ZnGaSiN3 (Cc, No. 9); HSE06; strong-absorption onset (α = 10 μm⁻¹) 5.610 eV; optical reflectivity at a wavelength of 589 nm 13.39 %; real refractive index (589 nm) 2.154; optical extinction coefficient at a wavelength of 589 nm 0.000; real refractive index (193 nm) 2.846; optical extinction coefficient at a wavelength of 193 nm 0.351
BiF3 (Cmcm, No. 63); HSE06+D3; strong-absorption onset (α = 10 μm⁻¹) 6.870 eV; optical reflectivity at a wavelength of 589 nm 7.487 %; real refractive index (589 nm) 1.753; optical extinction coefficient at a wavelength of 589 nm 0.000; real refractive index (193 nm) 2.266; optical extinction coefficient at a wavelength of 193 nm 0.007 [experiment: BiF3 (cubic, Fm-3m): refractive index 1.74 (at 589 nm)]
SiCl4 (I-43m, No. 217), external pressure of 1 GPa; DD-r2SCANH; strong-absorption onset (α = 10 μm⁻¹) 10.35 eV; optical extinction coefficient at a wavelength of 589 nm 0.000; optical extinction coefficient at a wavelength of 193 nm 0.000
SnZnGe2O6 (R3, No. 146); N12-SX (remark: doubtful: the result may have an error that comes from the set-up or the analysis); strong-absorption onset (α = 10 μm⁻¹) 4.526 eV
Li6Ba4TaNbN8 (C2, No. 5); LC-ωPBE; strong-absorption onset (α = 10 μm⁻¹) 8.835 eV; optical reflectivity at a wavelength of 589 nm 10.77 %; real refractive index (589 nm) 1.977; optical extinction coefficient at a wavelength of 589 nm 0.000; real refractive index (193 nm) 2.218; optical extinction coefficient at a wavelength of 193 nm 0.000
SbVO4 (I41/a); r2SCAN; strong-absorption onset (α = 10 μm⁻¹) 1.478 eV; optical reflectivity at a wavelength of 589 nm 25.72 %; real refractive index (589 nm) 2.853; real refractive index (193 nm) 2.443; optical extinction coefficient at a wavelength of 193 nm 1.674
Bi2LaAlO6 (R3, No. 146); r2SCAN; strong-absorption onset (α = 10 μm⁻¹) 3.430 eV; optical reflectivity at a wavelength of 589 nm 18.48 %; real refractive index (589 nm) 2.508; optical extinction coefficient at a wavelength of 589 nm 0.000; real refractive index (193 nm) 2.102; optical extinction coefficient at a wavelength of 193 nm 1.514
ZrSeTe (I212121, No. 24), uniaxial [010] strain of +1%, laterally clamped; evGW0@r2SCAN; strong-absorption onset (α = 10 μm⁻¹) 2.846 eV; optical reflectivity at a wavelength of 589 nm 21.44 %; real refractive index (589 nm) 2.725; optical extinction coefficient at a wavelength of 589 nm 0.000; real refractive index (193 nm) 1.461; optical extinction coefficient at a wavelength of 193 nm 1.509
FeSO4 (C2/c, No. 15); PBEsol; strong-absorption onset (α = 10 μm⁻¹) 3.281 eV; optical reflectivity at a wavelength of 589 nm 7.847 %; real refractive index (589 nm) 1.775; optical extinction coefficient at a wavelength of 589 nm 0.059; real refractive index (193 nm) 1.932; optical extinction coefficient at a wavelength of 193 nm 0.329
Na3SF (Pm-3m); GW (G0W0@r2SCAN); strong-absorption onset (α = 10 μm⁻¹) 5.573 eV; optical reflectivity at a wavelength of 589 nm 6.812 %; real refractive index (589 nm) 1.706; optical extinction coefficient at a wavelength of 589 nm 0.000; real refractive index (193 nm) 2.172; optical extinction coefficient at a wavelength of 193 nm 0.345
Sb2SeO6 (Ccce, No. 68); Hartree-Fock; strong-absorption onset (α = 10 μm⁻¹) 10.40 eV; optical reflectivity at a wavelength of 589 nm 8.567 %; real refractive index (589 nm) 1.828; optical extinction coefficient at a wavelength of 589 nm 0.000; real refractive index (193 nm) 1.966; optical extinction coefficient at a wavelength of 193 nm 0.000
CuGaSe2 (P42/m, No. 84); M06-SX; strong-absorption onset (α = 10 μm⁻¹) 4.178 eV; optical reflectivity at a wavelength of 589 nm 15.17 %; real refractive index (589 nm) 2.276; optical extinction coefficient at a wavelength of 589 nm 0.000; real refractive index (193 nm) 2.666; optical extinction coefficient at a wavelength of 193 nm 1.028 [experiment: CuGaSe2 (chalcopyrite, I-42d): refractive index 2.72]
Ac2HfN2S2 (I4/mmm, No. 139); revPBE0; strong-absorption onset (α = 10 μm⁻¹) 4.087 eV; optical reflectivity at a wavelength of 589 nm 19.48 %; real refractive index (589 nm) 2.580; optical extinction coefficient at a wavelength of 589 nm 0.000; real refractive index (193 nm) 2.985; optical extinction coefficient at a wavelength of 193 nm 1.131
PbS (Cmcm), at 8 GPa; HSE06; strong-absorption onset (α = 10 μm⁻¹) 2.070 eV; optical reflectivity at a wavelength of 589 nm 43.72 %; real refractive index (589 nm) 4.847; optical extinction coefficient at a wavelength of 589 nm 0.509; real refractive index (193 nm) 1.344; optical extinction coefficient at a wavelength of 193 nm 2.294 [experiment: PbS (Fm-3m) at ambient pressure: refractive index 3.91 (average index)]
Pd2PtCd2O8 (C2/m, No. 12); HSE12; strong-absorption onset (α = 10 μm⁻¹) 3.518 eV; optical reflectivity at a wavelength of 589 nm 19.57 %; real refractive index (589 nm) 2.586; optical extinction coefficient at a wavelength of 589 nm 0.000; real refractive index (193 nm) 2.537; optical extinction coefficient at a wavelength of 193 nm 1.699
Cu2CdSiSe2Te2 (C2, No. 5); HSE12; strong-absorption onset (α = 10 μm⁻¹) 2.592 eV; optical reflectivity at a wavelength of 589 nm 27.45 %; real refractive index (589 nm) 3.192; optical extinction coefficient at a wavelength of 589 nm 0.164; real refractive index (193 nm) 2.134; optical extinction coefficient at a wavelength of 193 nm 1.919
SrTaNO2 (Pmc21, No. 26); TASK; strong-absorption onset (α = 10 μm⁻¹) 3.625 eV; optical reflectivity at a wavelength of 589 nm 17.83 %; real refractive index (589 nm) 2.461; optical extinction coefficient at a wavelength of 589 nm 0.008; real refractive index (193 nm) 2.270; optical extinction coefficient at a wavelength of 193 nm 1.048
La2CdO4 (Cmce, No. 64); PBEsol; strong-absorption onset (α = 10 μm⁻¹) 3.928 eV; optical reflectivity at a wavelength of 589 nm 16.31 %; real refractive index (589 nm) 2.355; optical extinction coefficient at a wavelength of 589 nm 0.001; real refractive index (193 nm) 2.064; optical extinction coefficient at a wavelength of 193 nm 1.285
SeO2 (P42/mbc), -2.4% uniaxial strain along [100]; r2SCAN+D3(BJ); strong-absorption onset (α = 10 μm⁻¹) 4.382 eV; optical reflectivity at a wavelength of 589 nm 13.37 %; real refractive index (589 nm) 2.153; optical extinction coefficient at a wavelength of 589 nm 0.000; real refractive index (193 nm) 1.968; optical extinction coefficient at a wavelength of 193 nm 1.241 [experiment: unstrained SeO2 (P42/mbc): refractive index 1.76 (at 589 nm)]
Ba3As2S8 (P-3m1, No. 164), (0001)-plane biaxial strain: +1.5%; HLE16; strong-absorption onset (α = 10 μm⁻¹) 3.070 eV; optical reflectivity at a wavelength of 589 nm 16.12 %; real refractive index (589 nm) 2.342; optical extinction coefficient at a wavelength of 589 nm 0.012; real refractive index (193 nm) 2.335; optical extinction coefficient at a wavelength of 193 nm 1.901
GaAlS3 (Cmc21, No. 36); r2SCAN+D3(BJ); strong-absorption onset (α = 10 μm⁻¹) 4.079 eV; optical reflectivity at a wavelength of 589 nm 19.78 %; real refractive index (589 nm) 2.602; optical extinction coefficient at a wavelength of 589 nm 0.000; real refractive index (193 nm) 2.965; optical extinction coefficient at a wavelength of 193 nm 1.771
HfSn4S4Se6 (P3m1, No. 156); r2SCAN+D3(BJ); strong-absorption onset (α = 10 μm⁻¹) 2.161 eV; optical reflectivity at a wavelength of 589 nm 32.08 %; real refractive index (589 nm) 3.562; optical extinction coefficient at a wavelength of 589 nm 0.408; real refractive index (193 nm) 2.223; optical extinction coefficient at a wavelength of 193 nm 2.575
cubic LaAlO3; PBEsol+D3; strong-absorption onset (α = 10 μm⁻¹) 4.694 eV; optical reflectivity at a wavelength of 589 nm 14.98 %; real refractive index (589 nm) 2.263; optical extinction coefficient at a wavelength of 589 nm 0.000; real refractive index (193 nm) 2.485; optical extinction coefficient at a wavelength of 193 nm 0.570 [experiment: LaAlO3 (R-3c): refractive index 2 (at 1240 nm, spectroscopic ellipsometry)]
Ti4Rh4Bi3As (P-43m, No. 215); revTPSS; strong-absorption onset (α = 10 μm⁻¹) 1.563 eV; optical reflectivity at a wavelength of 589 nm 63.73 %; real refractive index (589 nm) 5.414; optical extinction coefficient at a wavelength of 589 nm 4.310; real refractive index (193 nm) 1.355; optical extinction coefficient at a wavelength of 193 nm 1.754
BaSr3O8 (Pmm2, No. 25); GW (G0W0@PBEsol); strong-absorption onset (α = 10 μm⁻¹) 6.757 eV; optical reflectivity at a wavelength of 589 nm 5.588 %; real refractive index (589 nm) 1.619; optical extinction coefficient at a wavelength of 589 nm 0.000; real refractive index (193 nm) 1.795; optical extinction coefficient at a wavelength of 193 nm 0.120
SnS2 (P-6m2, No. 187); r2SCANh; strong-absorption onset (α = 10 μm⁻¹) 3.173 eV; optical reflectivity at a wavelength of 589 nm 21.46 %; real refractive index (589 nm) 2.726; optical extinction coefficient at a wavelength of 589 nm 0.028; real refractive index (193 nm) 2.909; optical extinction coefficient at a wavelength of 193 nm 2.245 [experiment: SnS2 (P-3m1): refractive index 2.85 (at 589 nm, middle principal value)]
Y6WO12 (R-3, No. 148), external pressure of 8 GPa; PBEsol; strong-absorption onset (α = 10 μm⁻¹) 3.654 eV; optical reflectivity at a wavelength of 589 nm 16.11 %; real refractive index (589 nm) 2.341; optical extinction coefficient at a wavelength of 589 nm 0.000; real refractive index (193 nm) 2.509; optical extinction coefficient at a wavelength of 193 nm 0.718
2H-WTe2, external pressure of 4 GPa; DD-RSH-CAM; strong-absorption onset (α = 10 μm⁻¹) 1.702 eV; optical reflectivity at a wavelength of 589 nm 43.06 %; real refractive index (589 nm) 4.502; optical extinction coefficient at a wavelength of 589 nm 1.165; real refractive index (193 nm) 1.593; optical extinction coefficient at a wavelength of 193 nm 2.558
NaHSe (Ama2, No. 40); HSE06+D3(BJ); strong-absorption onset (α = 10 μm⁻¹) 4.322 eV; optical reflectivity at a wavelength of 589 nm 9.228 %; real refractive index (589 nm) 1.873; optical extinction coefficient at a wavelength of 589 nm 0.000; real refractive index (193 nm) 2.330; optical extinction coefficient at a wavelength of 193 nm 1.119
Ga4PAsSb2 (Amm2, No. 38), external pressure of 1 GPa; TM (remark: doubtful: the cell isn't fully relaxed); strong-absorption onset (α = 10 μm⁻¹) 1.757 eV; optical reflectivity at a wavelength of 589 nm 40.73 %; real refractive index (589 nm) 4.328; optical extinction coefficient at a wavelength of 589 nm 0.905; real refractive index (193 nm) 0.961; optical extinction coefficient at a wavelength of 193 nm 2.559
Sn2MgO3 (Pmn21, No. 31), (001)-plane biaxial strain: +2%; LAK; strong-absorption onset (α = 10 μm⁻¹) 2.220 eV; optical reflectivity at a wavelength of 589 nm 24.54 %; optical extinction coefficient at a wavelength of 589 nm 0.287; real refractive index (193 nm) 1.669; optical extinction coefficient at a wavelength of 193 nm 1.000
orthorhombic GeS, shear strain of +5.4% between the [010] and [001] directions; r2SCAN; strong-absorption onset (α = 10 μm⁻¹) 2.136 eV; optical reflectivity at a wavelength of 589 nm 39.05 %; real refractive index (589 nm) 4.294; real refractive index (193 nm) 1.605; optical extinction coefficient at a wavelength of 193 nm 2.749 [experiment: unstrained GeS (Pnma): refractive index 3.48 (at 589 nm)]